First-principles data

Compound & Symmetry & measured & Method & Volumetric expansion from zero-point vibrations relative to the static lattice [% of volume] & Mean atomic volume Vat (T = 300 K) [Å3/atom] & Mass density at 300 K [g/cm³] & Static-lattice bulk modulus [GPa] & Incompressibility at 0 K [GPa] & Incompressibility at 300 K [GPa] \\
\hline
YNi2B2C & I4/mmm & bulk modulus 201.6 GPa (single crystal, 77 K, from ultrasonic single-crystal elastic constants) & DFT (r2SCAN) & 0.75 & 10.86 & 6.11 & 194 & 188 & 186 \\